Computed values

BaCdGa3 in I-4m2 by AM05 -> mean atomic volume 23.0 A^3/atom
tetragonal SrIn2F4 in #139 by r2SCAN+rVV10 (remark: without LO-TO splitting) -> top zone-centre optical mode 353 cm⁻¹
Ga4PAsSb2 in Pmm2 by AM05 (remark: without LO-TO splitting) -> top zone-centre optical mode 321 cm⁻¹
rhombohedral W6Ti in #166 by EAM (force field) -> polycrystalline shear modulus in the Voigt-Reuss-Hill approximation 135.8 GPa, Young's modulus E in the Hill approximation 347.2 GPa, c11 452.4 GPa, c12 174.4 GPa, c13 161.2 GPa, c33 449.8 GPa
Pb3Sn3Se2Te4 in C2/m, +1.5% biaxial strain in the (010) plane by DFT (LDA) -> calculated band gap 0.16 eV
HgCd3Se2Te2 in Amm2, on the lattice of PbCd3Se2Te2 by DFT-HSE06 -> calculated Eg (direct) 0.759 eV
rhombohedral ZnK2Cs2Sb2 in #166 by DFT-HSE06 (remark: without LO-TO splitting) -> top zone-centre optical mode 273 cm⁻¹
B33 TiNi, biaxially strained by -0.5% in the (001) plane by DFT-HSE06 (remark: without LO-TO splitting) -> top zone-centre optical mode 262 cm⁻¹
cubic titanium(IV) sulfide in #227 by DFT-HSE06 -> calculated band gap 0.24 eV; vs experimental value: TiS2 (C6, P-3m1): optical gap 0.7 eV (298 K, Ti1+xS2, x near 0)
trigonal Zn5MgTe6 in #156 by r2SCAN+D3(BJ) -> average electron effective mass 0.13 m₀
monoclinic VHfSi2O7 in #5 by TM -> net spin moment 0.27 μB/atom
Rb2NaGaI4 in P2/m, on the lattice of K2NaGaI4 by DFT-r2SCAN -> static εr 9.3
NbAg3 in P4/nmm by PET-OMat-S (machine-learned potential) -> polycrystalline shear modulus in the Voigt-Reuss-Hill approximation 21.21 GPa, Young's modulus E in the Hill approximation 59.55 GPa, c11 115.9 GPa, c12 113.3 GPa, c13 85.83 GPa, c33 127.6 GPa
Nb2O5 in C2/m, +1.6% uniaxial strain along [100] by DFT-PBEsol -> static εr 30.6; vs experimental value: unstrained Nb2O5 (amorphous): static permittivity 41.4 (ac value)
tetragonal MnTa4 in #87 by DFT-HSE06 (remark: without LO-TO splitting) -> top zone-centre optical mode 259 cm⁻¹
triclinic Co4As2P2SeS3 in #1 by DFT-HSE06 -> volumetric mass density 6.169 g/cm³, nearest-neighbor distance averaged over all atoms 2.237 Å, a-axis lattice constant 5.512 Å, b 5.513 Å, length of lattice vector c 5.515 Å, mean bond length at the P site for 4-fold coordination 2.252 Å
hexagonal molybdenum mononitride in #194, at 6 gigapascals by PET-OMat-S (machine-learned potential) -> mean atomic volume 9.9 A^3/atom; vs experimental value: MoN (P63mc) at ambient pressure: volume 10.01 Å³/atom (diffraction)
monoclinic NiCo3Mn in #8 by DFT (LDA) (remark: doubtful: it includes the strain energy of another functional's geometry) -> mixing energy relative to MnNi4 and MnCo4 in the I4/m structure 5.765 meV atom⁻¹
tetragonal NbTlBa2O6 in #87 by SevenNet-0 (machine-learned potential) -> lowest Γ-point phonon frequency excluding acoustic modes (imaginary reported as negative) 27.27 cm⁻¹
LiBeSb in P63mc by DFT-PBEsol -> mean atomic volume 16.5 A^3/atom; vs experimental value: volume 16.78 Å³/atom (diffraction)
tetragonal Tl4H3F in #139 by DFT-HSE06 -> DOS within ~0.2 eV of EF 0.122 states/eV per atom
cubic strontium ferrate(IV) by PBEsol+SOC -> DOS within ~0.4 eV of EF 0.256 states/eV per atom, largest on-site spin moment 2.802 μB, largest single-atom μ_orb (magnitude) 0.023 μB; vs experimental value: ordered moment 2.7 μB (cubic perovskite, for Fe, spiral order, near-stoichiometric oxygen)
triclinic Al2Sr2Si2PN5 in #1 by DFT-HSE06 -> calculated band gap 3.82 eV
tetragonal ZnMgLi2As2 in #115 by DFT-HSE06 -> mean atomic volume 18.5 A^3/atom
tetragonal PdPt6Ti in #123, at 15 gigapascals by DFT-PBEsol (remark: without LO-TO splitting) -> top zone-centre optical mode 231 cm⁻¹
pyrochlore Sc2Si2O7 in Fd-3m, -3% biaxial strain in the (111) plane, other dimensions held by DFT-PBEsol -> energy relative to the unstrained structure 33.82 meV atom⁻¹, average in-plane stress (σxx + σyy)/2 (tensile > 0) -21.41 GPa
tetragonal AlGaSc3N5 in #107 by DFT-HSE06 -> calculated Eg (direct) 1.416 eV
monoclinic Ag2Tl2Rb3CsTe4 in #6 by OFR2 -> directional harmonic mean hole mass ⟨1/mh*⟩⁻¹ 1.024 m₀
trigonal NaKCsSb in #164 by DFT-PBEsol -> calculated Eg (direct) 0.513 eV
trigonal SnAlO3 in #162 by DFT-PBEsol -> average electron effective mass 0.31 m₀
SrCaPd2Si2 in P4mm by rev-vdW-DF2 -> mean atomic volume 21.5 A^3/atom
Cu3Au-type Pt3V, -2% uniaxial strain parallel to [111] by DFT-PBEsol -> DOS within ~0.2 eV of EF 1.056 states/eV per atom, spin polarization near the Fermi level 73.61 %, largest on-site spin moment 1.415 μB, energy relative to the unstrained structure 7.411 meV atom⁻¹, σ_uniaxial (tensile > 0) -8.321 GPa; vs experimental value: unstrained Pt3V (phase not stated): ordered moment 1 μB (for V, 1.7 K, atomically ordered)